With r2SCAN meta-GGA, we obtain for Ba6Ca2Ru3TaO18 (space group Cm, no. 8) a net magnetic moment μ of 0.00 Bohr magnetons per atom.
Calculations on NiPd9In2 (space group P4/mmm, no. 123) with r2SCAN meta-GGA yield an enthalpy of formation of -0.30 eV atom⁻¹.
Calculations on CrNb4S8 (space group P63/mmc) with r2SCAN meta-GGA yield a DOS at the Fermi level of 0.26 per eV per atom.
Calculations on RbTlHgCl6 (space group P312) with r²SCAN+rVV10 yield an electron density-of-states effective mass of 0.88 m₀, an effective density of states for electrons at room temperature of 2.1e+19 cm⁻³, a spacing of the two lowest CBs of 1.13 eV, a hole effective mass of 10 m₀, a m*_DOS,h of 14 m₀ and an effective density of states for holes at room temperature of 1.3e+21 cm⁻³.
With r²SCAN + spin-orbit coupling, we obtain for Cu2TeSe3 (space group Cc) a spin splitting of the valence band of 29 meV, a VB spin-splitting coefficient α of 0.50 eV Å and a spin-orbit-induced spin splitting in the conduction band of 100 meV.
Calculations on FeF3 (space group P6/mmm, no. 191) with r²SCAN+U yield a maximum spin moment within an atomic sphere of 4.09 Bohr magnetons. Experimentally, it has an ordered moment of 4.07 μB (hexagonal tungsten bronze, for Fe, neutron diffraction).
Calculations on Sr2MnSbO6 (space group I4/m, no. 87) with r²SCAN+U yield a basal-plane hole effective mass of 1.7 m₀ and a hole effective mass along the c axis of 0.44 m₀.
With r2SCAN meta-GGA, we obtain for LaY4Mg (space group P4/mmm, no. 123) a bulk modulus of 38 GPa.
Calculations on Ba4Pd3Si (space group Pmm2) with r2SCAN meta-GGA yield an ε2^inter(0.5 eV) of 20, an ε2^inter(0.75 eV) of 18, an ε2^inter(1 eV) of 17, an ε2^inter(1.25 eV) of 16, an ε2^inter(1.5 eV) of 12 and an ε2^inter(2 eV) of 13.
With r²SCAN+rVV10, we obtain for PaAsS4 (space group C2, no. 5) an average electron effective mass of 3.80 m₀.
With r2SCAN meta-GGA, we obtain for CoBe12 (space group I4/mmm, no. 139) an absorptive part ε2 of the interband dielectric function averaged from 800 to 2500 nm of 26.
With r²SCAN+rVV10, we obtain for Ba4Sb2O (space group I4mm, no. 107) a bulk modulus of 37 GPa.
Calculations on VPd5Pt6 (space group Cmmm, no. 65) with r2SCAN meta-GGA yield a volume-normalised absorption cross-section of a small spherical particle in water over 400–700 nm of 9.6 μm²/μm³ and a volume-normalised absorption cross-section of a small spherical particle in water over 700–1350 nm of 2.1 μm²/μm³.
With r2SCAN meta-GGA, we obtain for CsGeB3O7 (space group Pna2_1, no. 33) a cell volume per atom of 13.8 Å^3/atom. In experiments on it, the volume is 13.69 Å³/atom (293 K, diffraction).
Calculations on C13H17N3O4 (space group P-1, no. 2) with HSE06 hybrid DFT yield a calculated direct band gap of 3.24 eV and a calculated band gap including spin-orbit coupling of 3.24 eV.
With r²SCAN+rVV10, we obtain for Cs2ReI2Cl4 (space group I4/mmm) a site-averaged Re spin moment (incl. induced contributions) of 3 Bohr magnetons.
With r²SCAN+rVV10, we obtain for Na5Ce3Te8 (space group R-3m, no. 166) an average Na Bader charge of 0.85 e, an average Ce Bader charge of 1.72 e and an average Te Bader charge of -1.18 e.
With r2SCAN meta-GGA, we obtain for Cr2NiRh6 (space group C2/m, no. 12) an average volume of chromium atoms by Bader partitioning of 9.7 Å^3, an average volume of nickel atoms by Bader partitioning of 11.3 Å^3 and an average volume of rhodium atoms by Bader partitioning of 14.9 Å^3.
Calculations on Ba3YSb3 (space group C2/c) with r²SCAN+rVV10 shifted to the HSE06 gap yield a refractive index n at 8° from [100] (λ = 589 nm) of 3.67, an index of refraction for b-polarized light (589 nm) of 3.89 and a principal refractive index at 589 nm (axis nearly normal to the ab plane) of 3.83.
Calculations on YF3 (space group Cmcm, no. 63) with r2SCAN meta-GGA yield an average Y Bader charge of 2.43 e and an average F Bader charge of -0.81 e.
With r2SCAN meta-GGA, we obtain for Fr2NaCmF6 (space group Fm-3m) a cell volume per atom of 19.9 Å^3/atom.
Calculations on Ta6VPd (space group I4/mmm, no. 139) with r2SCAN meta-GGA yield a DOS at the Fermi level of 0.74 per eV per atom.
With r2SCAN meta-GGA, we obtain for La8CoRh2Au (space group P2/m, no. 10) a plasma frequency of 2.01 eV, an rms band velocity at the Fermi level of 2.60 ×10⁵ m/s, a ρ0 × λ of 34.5 ×10⁻¹⁶ Ω m², a plasma frequency along the direction where it is lowest of 1.71 eV, a ħω_p (max) of 2.35 eV and a resistivity scaling figure of merit ρλ for the best axis of 27.2 ×10⁻¹⁶ Ω m².
Calculations on Pb2ZrTiO6 (space group R3) with r2SCAN meta-GGA yield a G of 32.0 GPa, an elastic modulus of 86.0 GPa, a transverse contraction ratio of 0.34, a crystal density of 7.93 g/cm3, a bulk modulus −V(∂P/∂V) of 88.5 GPa and a universal anisotropy factor AU of 10. When PbZr0.5Ti0.5O3 (alloy) is measured, the shear modulus is 30 GPa (ceramic, sample possibly porous) and the bulk modulus is 76 GPa (ceramic, sample possibly porous).
With r²SCAN+rVV10, we obtain for C13H15ClINO2 (space group P-1, no. 2) an electric field gradient (EFG) Vzz at nitrogen nuclei of 2.50 ×10²¹ V/m², a nitrogen electric field gradient (EFG) asymmetry parameter of 0.41, a size of the N NMR quadrupolar coupling CQ of 1.24 MHz, a highest ν_NQR(N) of 1.05 MHz, an electric field gradient (EFG) Vzz at iodine nuclei of 108 ×10²¹ V/m² and an iodine electric field gradient (EFG) asymmetry parameter of 0.09.
Calculations on Ba4U3O10 (space group C2, no. 5) with r²SCAN+U shifted to the HSE06 gap yield a principal refractive index at 589 nm (axis nearly normal to the ab plane) of 2.26, an index of refraction for b-polarized light (589 nm) of 2.27 and a refractive index n at 7° from [100] (λ = 589 nm) of 2.38.
With r2SCAN meta-GGA, we obtain for Mg8Au2Ga (space group Immm, no. 71) an ε2^inter(3 eV) of 10 and an ε2^inter(5 eV) of 2.0.
Calculations on WPd5Cu4 (space group P4/mmm, no. 123) with r2SCAN meta-GGA yield an electric field gradient (EFG) Vzz at tungsten nuclei of 3.70 ×10²¹ V/m² and a tungsten electric field gradient (EFG) asymmetry parameter of 0.00.
With HSE06 hybrid DFT, we obtain for Na3TlO2 (space group Pnma, no. 62) a calculated band-gap energy of 2.72 eV.
Calculations on Y3IrPt2In3 (space group P-62m, no. 189) with r2SCAN meta-GGA yield a dip position in the reflection spectrum of 520 nm and a minimum reflectance of the dip of 43 %.
With r2SCAN meta-GGA, we obtain for LaY2Ag6 (space group P6/mmm, no. 191) an enthalpy of formation of -0.26 eV atom⁻¹.
Calculations on Rh7Ir5 (space group Cmmm) with r2SCAN meta-GGA yield an occupation n_4d per Rh atom of 8.1, a rhodium 4d band centre (filled states only, Fermi level at zero) of -3.26 eV, an occupation n_5d per Ir atom of 7.8 and an iridium 5d band centre (filled states only, Fermi level at zero) of -3.82 eV.